Q: What does HSE06+D3 give for HgB2C8N8 [P-3m1, no. 164] (-1.5% biaxial strain parallel to (0001))?
A: The a-axis lattice constant is 7.714 angstrom, the cell length c is 6.032 angstrom, the volumetric mass density is 2.299 g cm⁻³, the average nearest-neighbor distance is 1.258 angstrom, the shortest N–neighbor distance in the first coordination shell is 1.148 angstrom and the largest N–ligand distance in the first coordination shell is 1.153 angstrom.
Measurements on unstrained HgB2C8N8 (P-3m1) find a = 7.817, c = 6.017 Å.

Q: What does r2SCAN give for Sc3Te2Se [P-3m1]?
A: The a-axis lattice constant is 4.053 angstrom, the cell length c is 10.02 angstrom, the volumetric mass density is 5.466 g cm⁻³, the average nearest-neighbor distance is 2.822 angstrom, the shortest Se–neighbor distance in the first coordination shell is 2.712 angstrom and the largest Se–ligand distance in the first coordination shell is 2.712 angstrom.

Task: estimate the r2SCAN result for Ag5Al intermetallic [P4/mmm, no. 123] (1.5 GPa).
Answer: a-axis lattice constant 2.901 angstrom, cell length c 11.89 angstrom, volumetric mass density 9.396 g cm⁻³, average nearest-neighbor distance 2.821 angstrom, shortest Ag–neighbor distance in the first coordination shell 2.759 angstrom and largest Ag–ligand distance in the first coordination shell 2.919 angstrom

Task: estimate the r2SCAN result for ordered Cd0.2Hg0.8Se0.8Te0.2 [I-4m2, no. 119].
Answer: a-axis lattice constant 4.433 angstrom, cell length c 31.09 angstrom, volumetric mass density 7.383 g cm⁻³ and average nearest-neighbor distance 2.693 angstrom